Simulation summary

compound	space group	case	functional	electron affinity (EA) [eV]	measured
Al₂GaAs₃ (010)	Imm2, No. 44	18.3-Å-thick slab	HSE06@PBE	3.93	-
Al₃N₂As (100)	Imm2, No. 44	6.6-Å-thick slab	PBEsol	3.60	-
IGZO (112̄0)	R3m, No. 160	6.7-Å-thick slab	PBE	4.84	-
aluminum nitride (101̄0)	-	10.8-Å-thick slab	LDA	2.98	AlN (P63mc): electron affinity = 1.9 eV
cassiterite (tin dioxide)	-	(100) face, 4.8-Å-thick slab	PBE	6.22	SnO2 (P42/mnm): electron affinity = 4.5 eV
Ga3AsSb2	Imm2	(100) surface, 8.6 Å film	r2SCAN	3.97	-
cadmium telluride (110)	-	7.0-Å-thick slab	revPBE	3.48	CdTe (F-43m): electron affinity = 4.28 eV
indium phosphide (110)	-	12.5-Å-thick slab	HSEsol	3.87	electron affinity = 4.38 eV (single crystal, (110) face, photoelectric threshold minus gap)
PtSnS₄	P2/m, No. 10	2D slab, thickness 1 layer	LDA	4.92	-
Ga₂AsP (010)	Cm, No. 8	11.7-Å-thick slab	PBE	3.91	-
Li₂ClI (112̄0)	R3̄m, No. 166	6.0-Å-thick slab	PBE	2.27	-
aluminum tantalate (110)	I4₁md, No. 109	9.2-Å-thick slab	HSE06@PBE	4.14	-
HfZrO4	P21/m	(010) surface, 7.1 Å film	PBEsol	2.30	-
Sc5AlN6	C2/m	(100) surface, 20.1 Å film	PBE	3.26	-
ZnCd₂Te₃ (112̄0)	P3m1, No. 156	6.7-Å-thick slab	PW91	3.54	-
2H-tungsten ditelluride	P6₃/mmc, No. 194	2D slab, N = 4 layers	LDA	4.00	-